Measurements on TaP (I41md) find a bulk modulus of 225 GPa (synchrotron XRD in a diamond anvil cell).
Task: estimate the optB88-vdW result for TaP (space group Fm-3m).
Answer: compression modulus 181 GPa

Q: What does PBEsol give for AlInScN₃ (space group P-3m1) (P-3m1 ordering, 17% unlike pairs)?
A: The compression modulus is 213 GPa.

Q: What does SevenNet-l3i5 (machine-learned potential) give for SnMg₄Ge (space group P4/mmm)?
A: The compression modulus is 46 GPa.

Q: What does SevenNet-0 (machine-learned potential) give for Au3Ag2 (space group P-3m1)?
A: The compression modulus is 94 GPa.